GGA-PBEsol run on GdAuIn [P-62m], +4.5% shear strain between [11-20] and [0001] finished: net magnetic moment μ = 2.37 Bohr magnetons per atom
LDA run on palladium monosilicide [P2₁3, #198] (remark: doubtful: it includes the strain energy of another functional's geometry) finished: E_f = -0.43 eV per atom [experiment: PdSi (Pnma): formation enthalpy -54 kJ/mol]
GGA-PBEsol run on Ag₅CuBi₂ [Pmm2, #25] finished: D_calc = 11.01 g/cm3, average nearest-neighbour interatomic distance = 2.805 Å, a-axis lattice constant = 4.623 Å, lattice parameter b = 5.780 Å, lattice parameter c = 5.762 Å, mean bond length between the Bi site and its 12 nearest neighbours = 3.097 Å
GGA-PBEsol run on Ta₃Nb₃Pb₂ [Pmm2, #25] finished: a-axis lattice constant = 5.264 Å, lattice parameter b = 5.348 Å, lattice parameter c = 5.311 Å, D_calc = 13.73 g/cm3, average nearest-neighbour interatomic distance = 2.703 Å
r²SCAN run on CoNiSi₄ [Imma, #74] finished: E_f = -0.43 eV per atom
HSE run on ε-FeSi [P213], -0.5% biaxial strain in the (111) plane (remark: doubtful: the step to a band edge, which was taken from another method's bands, may not hold here) finished: calculated minimum direct energy gap = 1.436 eV [experiment: unstrained FeSi (cubic FeSi (B20), P213): smallest direct gap 0.07 eV (single crystal, 7 K, spectroscopic ellipsometry)]
r²SCAN run on Zr₃Ta₃Mo₂Si₄ [Amm2, #38] finished: volume = 16.7 A^3/atom
GGA-PBE run on ScInAlN₃ [P3m1, #156], (0001)-plane biaxial strain: +1% finished: calculated band gap Eg = 1.72 eV
PBE+D3(BJ) run on molybdenum(III) bromide [P6₃/mcm, #193], (101̄0)-plane biaxial strain: +0.8% finished: lattice parameter c = 6.010 Å, D_calc = 4.919 g/cm3, average nearest-neighbour interatomic distance = 2.585 Å, shortest bond length from Mo to its first coordination sphere = 2.585 Å, maximum first-shell bond length around molybdenum = 2.586 Å, lattice strain perpendicular to the (101̄0) planes = -0.385 % [experiment: unstrained MoBr3 (hexagonal, P63/mcm): density 4.89 g/cm³ (298 K)]
LDA run on CsCl-type LiHg [Pm-3m] (remark: without LO-TO splitting) finished: highest-frequency Γ mode without LO–TO splitting = 290 cm-1
GGA-PBEsol run on AlCu [P2₁/m, #11], (010)-plane biaxial strain: +1% (remark: doubtful) finished: total energy per atom referenced to zero strain = 1.622 meV/atom
vdW-DF-C09 run on L10 PtPd finished: near-Fermi-level density of states (DOS, window half-width ≈ 0.2 eV) = 1.794 states/eV per atom